DFT results

LAK predicts that the cesium indium telluride CsInTe2 (C2/c) has a unit cell dimension a of 12.772 angstrom, a length of lattice vector b of 12.766 angstrom, a lattice parameter c of 18.357 angstrom and a unit cell parameter beta of 99.60 °. r2SCANh gives wolframite-type InNbO4 a unit cell dimension a of 4.845 angstrom, a length of lattice vector b of 5.777 angstrom, a lattice parameter c of 5.139 angstrom and a unit cell parameter beta of 91.05 °. When InNbO4 (P2/c) is measured, a = 4.843, b = 5.771, c = 5.149 Å (powder X-ray diffraction at ambient conditions, on the paper's own axes).